* hexagonal La2O3(0001) slab, 6.2 Å film: revPBE ionization energy 5.47 eV
* CaCd3F8 (#221): PBE highest zone-centre vibration of the computed cell 377.6 cm⁻¹, energy of mixing from CaF2 and CdF2 in the Fm-3m structure 0.952 meV/atom
* Ca2SrMgSi2 (#14), La_Ca defect (8-fold site), 1 in 8: PBE (remark: doubtful) net spin moment of the cell 0.340 μB, largest spin moment on one atom 0.027 μB
* NbSiC2(11-20) slab (#160), 6.4 Å film: PBE surface energy 1.68 J/m²
* In3P2Sb (#119): PBEsol lattice constant a 4.311 Å, lattice constant c 18.25 Å, density 5.172 g/cm³, mean distance to the nearest neighbour 2.609 Å, shortest distance between two atoms 2.576 Å
* Pt4Tl2Bi3I3 (#8), 2D form, 1 layer: HSE06 calculated band gap 1.80 eV
* ordered In0.25Ga0.75Se0.75S0.25 (#156), V_Ga^{0} defect (site 3 of 3), 32-atom cell, from the pure elements: optB86b-vdW (remark: doubtful: it includes the strain energy of another functional's geometry) formation energy 2.43 eV
* MgRh6As4 (#187): PBEsol lattice constant a 7.248 Å, lattice constant c 3.612 Å; vs experimental value: a = 7.271, c = 3.612 Å (X-ray diffraction)
* TiReGe (#157), V_Ge^{0} defect (6-fold site), 27-atom cell: PBEsol density of states within about 0.4 eV of the Fermi level 0.591 states/eV per atom
* W3SiGe5 (#42): SevenNet-l3i5 (machine-learned potential) bulk modulus 176 GPa
* In2Ga8As5Sb5 (P1), neutral As vacancy (site 5 of 5), 40-atom cell, from the pure elements: WC (remark: doubtful: it includes the strain energy of another functional's geometry) formation energy 1.94 eV
* GeBi2Te4 (#160): r²SCAN+rVV10 calculated smallest direct gap 0.415 eV; vs experimental value: GeBi2Te4 (R-3m): band gap = 0.2 eV